First-principles data

compound & space group & case & functional & result & lab value \\
\hline
Hf4 O13 Ta2 & P$\bar{1}$ & - & HSE06 hybrid DFT & formation energy from the elements -3.36 eV atom⁻¹ & - \\
K1 Ni1 O2 & Pna2$_1$ & - & r2SCAN+U & mean atomic volume 15.1 Å^3/atom & - \\
fluorite-type BaBr$_2$ & Fm$\bar{3}$m & - & HSE06 hybrid DFT & calculated band gap E$_g$ 5.79 eV & - \\
Cs2 F12 Mn3 Na1 & C2/m & - & DFT (PBE) & largest site-resolved magnetic moment 3.14 μB; spontaneous magnetization 0.43 T; energy of the lowest non-ferromagnetic order relative to the ferromagnetic state 5 meV per magnetic atom & - \\
Fe3Ga2Ge & P6/mmm & - & r2SCAN meta-GGA & mean atomic volume 14.7 Å^3/atom & - \\
B1 Bi1 Li6 N2 & Cmmm & - & r2SCAN meta-GGA & D$_{calc}$ 3.59 g/cm³; signed distance to the hull of all other phases (positive above) 62 meV/atom; E$_{coh}$ 3.52 eV atom⁻¹ & - \\
Cu1 K1 S4 Sc2 & Cmcm & - & r2SCAN+rVV10 & mass of sulfur liberated in step 1 relative to initial sample mass 5.0 % & - \\
GdCu2I4Br & I4/m & - & r2SCAN+rVV10 & D$_{calc}$ 5.58 g/cm³; signed distance to the hull of all other phases (positive above) 60 meV/atom; E$_{coh}$ 3.40 eV atom⁻¹ & - \\
Cu1 P3 Si2 & Cc & gap: HSE06, wavelength: 589, thickness: 500 & r2SCAN with independent particles and HSE06's gap & high-frequency dielectric constant ε$_∞$ in the independent-particle approximation 11.65 & - \\
NaTlRe2O8 & I-4 & - & r2SCAN meta-GGA & mean atomic volume 16.3 Å^3/atom & - \\
Be1 Ni2 Si1 & P2$_1$ & - & DFT (PBEsol) & mean atomic volume 10.0 Å^3/atom & - \\
B2 O3 & Cc & - & r2SCAN meta-GGA & mean atomic volume 10.6 Å^3/atom & B2 O3 (P3121): volume 9.05 Å³/atom (diffraction) \\
Zr4TcB2As & I4/mcm & - & r2SCAN meta-GGA & formation energy from the elements -0.90 eV atom⁻¹ & - \\
Mn1 O3 Te1 & Pnma & - & DFT (PBEsol) & formation energy from the elements -1.15 eV atom⁻¹ & - \\
Ag3 H4 P3 & C2/c & - & r2SCAN meta-GGA & mean atomic volume 17.4 Å^3/atom & - \\
Cs3Co4O12 & P-6m2 & - & r2SCAN meta-GGA & mean atomic volume 17.4 Å^3/atom & - \\
4H-SnS2 & P63mc & - & rev-vdW-DF2 & D$_{calc}$ 4.37 g/cm³; signed distance to the hull of all other phases (positive above) -34 meV/atom & SnS2 (P-3m1): density 4.5 g/cm³ (288 to 298 K) \\
Ca4 Co1 O5 & P3m1 & - & r2SCAN meta-GGA & formation energy from the elements -2.75 eV atom⁻¹ & - \\
Gd1 I1 O1 & Pmmn & - & DFT (PBE) & largest site-resolved magnetic moment 6.79 μB; spontaneous magnetization 0.00 T; energy of the lowest non-ferromagnetic order relative to the ferromagnetic state -8 meV per magnetic atom & - \\
Cl2 K1 & R$\bar{3}$m & - & r2SCAN meta-GGA & mean atomic volume 35.2 Å^3/atom & - \\
Li7Si2B2 & R-3m & - & DFT (PBE) & D$_{calc}$ 1.49 g/cm³; signed distance to the hull of all other phases (positive above) 70 meV/atom; E$_{coh}$ 3.17 eV atom⁻¹; density of states at the Fermi level 0.10 per eV per atom & - \\
Br1 N2 S3 & P$\bar{1}$ & - & r2SCAN+D4 & total magnetic moment per atom 0.00 μB/atom & - \\
Cs2OsO5 & P63/mmc & no spin & DFT (PBE) & formation energy from the elements -1.41 eV atom⁻¹ & - \\
Fe2H & Pnnm & - & DFT (PBE) & D$_{calc}$ 7.78 g/cm³; signed distance to the hull of all other phases (positive above) 76 meV/atom; E$_{coh}$ 3.96 eV atom⁻¹; density of states at the Fermi level 0.81 per eV per atom & - \\